First-principles data

r²SCAN predicts that CaIn2SiGe in I4mm has a density of states within about 0.2 eV of the Fermi energy of 0.376 states/eV per atom.

GGA-PBE predicts that Sc3FeBC3 in Cm has a mass per unit volume of 4.246 g/cm^3, a mean nearest-neighbor separation of 1.883 Å, a unit-cell edge length a of 12.96 Å, a lattice constant b of 3.408 Å, a length of lattice vector c of 4.467 Å and a β (conventional cell) of 109.6 deg.

DFT-LDA predicts that wurtzite ZnS in P63mc (-2% uniaxial strain along [11-20]) has an elastic strain energy of 2.300 meV atom⁻¹ and a uniaxial tensile stress (negative in compression) of -1.940 GPa.

rSCAN predicts that tungsten mononitride in P-6m2 (same cell size and shape as WC) has a density of states within about 0.2 eV of the Fermi energy of 0.503 states/eV per atom and a Fermi-surface average of vF of 7.019 10⁵ m/s.

rev-vdW-DF2 predicts that Sn2BiTaO6 in Pmm2 has a mean atomic volume of 16.6 Å³/atom.

r²SCAN predicts that Ti2NbN3 in Pmmn has a mean atomic volume of 9.9 Å³/atom.

GGA-PBE gives Hf2CoRu3Si4 in C222 (on the lattice of Hf2CoNi3Si4) a density of states within about 0.2 eV of the Fermi energy of 0.605 states/eV per atom.

DFT-LDA predicts that LiFeS2 in P-3m1 has a net magnetization of 0.25 μ_B/atom.

GGA-PBEsol predicts that IrMn in C2/m (ε_biax = +0.75% in the (001) plane) has a net magnetization of 0.00 μ_B/atom.

SevenNet-0 (machine-learned potential) predicts that Sc3AlO6 in R3 has a mean atomic volume of 11.1 Å³/atom.

GGA-PBE predicts that CaMgB8 in Pmn21 (ε_biax = -1% in the (001) plane) has an elastic strain energy of 2.057 meV atom⁻¹ and an avg. in-plane stress (+ = tension) of -3.430 GPa.

PBE+D3(BJ) gives Sn4ZrS2Se8 in P-3m1 (pressure: 6 GPa) a unit-cell edge length a of 3.702 Å, a length of lattice vector c of 27.65 Å, a mass per unit volume of 6.386 g/cm^3, a mean nearest-neighbor separation of 2.647 Å and a ⟨d⟩ from the Sn site to its 6 NNs of 2.650 Å.

r²SCAN gives Zr3Al3C5 in P63/mmc (ε_biax = +1% in the (0001) plane) a mean atomic volume of 12.4 Å³/atom.

HSE06@PBE gives CsYHgSe3 in Cmcm (ε_biax = +1% in the (001) plane) a calculated lowest direct bandgap of 2.287 eV. As measured, unstrained CsYHgSe3 (Cmcm) has a band gap of 2.54 eV (single crystal, (001) face, single-crystal optical absorption).

optB86b-vdW gives Sr2BiNbO6 in P4/mmm a calculated band gap of 0.00 eV.

DFT-LDA gives Hg2TeS in R-3m a formation enthalpy of -0.22 eV/atom.